Calculated properties

According to HSE06@PBE, Zn4CdMgO6 (space group Cm) (-2.4% [010] uniaxial strain) has a computed Eg^dir of 2.301 eV.
According to WC, cubic perovskite calcium zirconate has a computed Eg^dir of 3.625 eV.
At the revPBE level, LiCrAsBr (space group P3m1) shows a cell volume per atom of 20.5 Å3/atom.
At the PBEsol level, InCuAg2Au (space group R3m) shows a cell volume per atom of 16.9 Å3/atom.
According to PBE0@PBE, a freestanding sheet of ordered HfS0.5Se1.5 has a computed band-gap energy of 2.12 eV.
According to PBEsol, Sc2Y3BN6 (space group P3m1) (remark: doubtful: it includes the strain energy of another functional's geometry) has a ΔEf of -1.27 eV per atom.
According to LDA, MgGeTi2O6 (space group R3) (remark: doubtful: it includes the strain energy of another functional's geometry) has a ΔEf of -2.86 eV per atom.
According to r2SCAN, SnSi7C8 (space group P3m1) (+2.4% biaxial strain in the (0001) plane, other dimensions held) has a directionally averaged hole effective mass (harmonic mean) of 0.622 m0, a strain energy of 21.38 meV/atom and an average in-plane normal stress (+ tensile, − compressive) of 12.28 GPa.
As measured, unstrained SiO2 (P42/mnm) has an optical gap of 8.75 eV (single crystal, 290 K, optical absorption threshold). According to HSE06, SiO2 (space group C2/c) (-1.5% uniaxial strain along [010]) has a computed Eg^dir of 7.524 eV.
Experimentally, unstrained Ag2HgI4 (I-4) has a volume of 36.01 Å³/atom (diffraction). According to PBEsol, Ag2HgI4 (space group I-4) (-1.2% biaxial strain in the (001) plane) has a cell volume per atom of 35.6 Å3/atom.
At the PBE+D3(BJ) level, PtVS4 (space group P2/m) shows a cell volume per atom of 17.4 Å3/atom.
According to r2SCAN+rVV10, TaOCl3 (space group P42/mnm) (P = 1.5 GPa) has a computed band-gap energy of 3.32 eV.
At the r2SCAN level, NiLa2SiSe6 (space group P4/mmm) shows a cell volume per atom of 22.6 Å3/atom.
According to WC, NiCuF4 (space group Cmmm) (-3% [100] uniaxial strain) has a total magnetic moment per atom of 0.31 μB/atom.
At the r2SCAN level, zinc germanium nitride (space group R-3m) (+1.5% biaxial strain in (10-10), no Poisson relaxation) (remark: doubtful) shows an electron effective mass m* of 0.34 m0.
When InSb (zinc blende, F-43m) is measured, the highest zone-centre phonon is 180 cm⁻¹ (Raman spectroscopy). At the PBEsol level, indium antimonide (space group P4/mmm) (remark: without LO-TO splitting) shows a highest-frequency Γ mode without LO–TO splitting of 93 cm-1.
According to PBEsol, Ni6ScC2Te2 (space group Pm) has a computed band-gap energy of 0.00 eV.
According to vdW-DF-cx, Bi3Mn4As (space group P-6m2) (constrained to the Mn4Sb3As lattice) has a total magnetic moment per atom of 1.55 μB/atom.
At the PBE+SOC level, GaY2N3 (space group P3m1) shows a computed Eg^dir of 1.601 eV.
According to r2SCAN, Pb3Zn (space group I4/mmm) has a N(E) within ~0.2 eV of EF of 0.519 states/eV per atom, a mean Fermi velocity ⟨vF⟩ of 9.839 10⁵ m/s and a relative energy vs. the Fm-3m polymorph of -1.92 meV/atom.
According to LDA, ordered NbAs0.25P0.75 (space group C2) ((001)-plane biaxial strain: -1%) (remark: doubtful) has a N(E) within ~0.2 eV of EF of 0.105 states/eV per atom.
At the rev-vdW-DF2 level, ordered Sn0.5Ge0.5Se (space group Pmn21) ((010)-plane biaxial strain: -0.75%) shows a maximum first-shell Sn–neighbour separation r_max of 2.803 Å and an out-of-plane strain normal to (010) of 0.341 %.
At the MACE-MPA-0 (machine-learned potential) level, Ti2SnSrO6 (space group P4/mmm) shows a ΔEf of -2.82 eV per atom.
At the PBEsol level, GaNaOS (space group P3m1) (remark: doubtful) shows a mean Fermi velocity ⟨vF⟩ of 3.182 10⁵ m/s.